First-principles data

Calculations on ErWC$_{2}$ (No. 62) with r2SCAN yield a shear modulus of 129 GPa and a Young's modulus of 324 GPa. With r2SCAN, we obtain for SnC$_{6}$P$_{2}$H$_{18}$Cl$_{4}$ (No. 14) a formation energy of -0.41 eV per atom. Calculations on Sc$_{4}$Bi$_{3}$Se (No. 65) with r²SCAN+rVV10 yield an elongation of the equilibrium shape of 1.1, a flatness of the equilibrium shape of 1, a mean surface energy of the equilibrium shape of 0.61 J/m² and a formation energy of a 5 nm particle of -0.929 eV per atom. With r2SCAN, we obtain for PuSi2 (P6/mmm) a volume of 18.8 Å³ per atom. Experiment gives PuSi2 (I41/amd) a volume of 17.99 Å³/atom (diffraction). With the study of a defect (r²SCAN, against HSE06's band edges), we obtain for Tl$_\text{Ge}$ in ordered Ge$_{0.1875}$Si$_{0.8125}$ (No. 1) a defect's formation energy in mid-gap, under the growth that favours it of 1.80 eV. Calculations on low-temperature La$_{2}$WO$_{6}$ with r2SCAN yield a density of 7.40 g/cm³, an energy above competing phases of 7 meV/atom and a cohesive energy of 6.92 eV/atom. With a hydrogen-like model (on r²SCAN+rVV10's band mass), we obtain for interstitial Cu in Bi3SbTe6 (P21/m) (remark: a hydrogen-like estimate) a defect's donor level, below the conduction-band bottom of 0.00 eV and a defect's deepest level, from the nearer band edge of 0.00 eV. With r²SCAN+rVV10, we obtain for As$_{2}$Te$_{2}$Se (No. 166) a bulk modulus of 36 GPa. Calculations on ErCs₃Te₃ (C2/m, No. 12) with r2SCAN yield a density of 4.20 g/cm³ and an energy above competing phases of 16 meV/atom. With r2SCAN, we obtain for UAu$_{4}$ (No. 87) a bulk modulus of 109 GPa. With the study of doping limits (r²SCAN+rVV10, against HSE06's band edges), we obtain for In2HfS3 (P21/m) a n-type doping limit below the conduction-band bottom of -0.26 eV and a p-type doping limit above the valence-band top of -0.06 eV. Calculations on Ba$_{2}$InO$_{3}$F (No. 129) with r2SCAN yield a density of 6.24 g/cm³, an energy above competing phases of -20 meV/atom and a cohesive energy of 5.08 eV/atom. Calculations on a (001) slab of zirconium silicon telluride (No. 129) with r2SCAN (remark: on (001), next to Te and Zr, at a higher saddle than the lowest, with the bond at 1.21 Å) yield a transition-state energy for splitting N2 in r2SCAN of 4.380 eV. With the study of adsorption in BEEF-vdW (on RPBE's structures), we obtain for a (100) slab of manganese (No. 213) a spread of the adsorption energy of H over BEEF-vdW's ensemble of 0.11 eV, a spread of the adsorption energy of N over BEEF-vdW's ensemble of 0.28 eV and a spread of the adsorption energy of H less that of N over BEEF-vdW's ensemble of 0.22 eV. With r2SCAN, we obtain for K3Nd(PO4)2 (P21/m) a formation energy of -2.81 eV per atom. Calculations on a (11$\bar{2}$1) slab of BaAg$_{5}$ (No. 191) with r2SCAN yield a surface energy of 0.69 J/m².